{"compound": "orthorhombic La1 O1 S1", "space_group": "Cmce, #64", "system": "+3.6% shear, axes [100] and [001]", "method": "DFT-HSE06", "computed Eg [eV]": 2.54, "experiment": "unstrained La1 O1 S1 (Cmce): band gap = 2.56 eV (powder, diffuse reflectance)"}
{"compound": "tetragonal ordered Mg0.25Cd0.5Zn0.25Te", "space_group": "P-42m, #111", "method": "DFT (LDA)", "computed Eg [eV]": 1.16}
{"compound": "anticotunnite Li2O", "method": "DFT-HSE06", "computed Eg [eV]": 7.48, "experiment": "Li2O (Fm-3m): optical gap = 6.6 eV (optical absorption)"}
{"compound": "orthorhombic antiperovskite Ca3SiO", "space_group": "Pnma, #62", "system": "under an applied pressure of 1.5 GPa", "method": "DFT-HSE06", "computed Eg [eV]": 0.60, "experiment": "Ca3SiO (Pnma) at ambient pressure: band gap = 0.87 eV (powder, diffuse reflectance)"}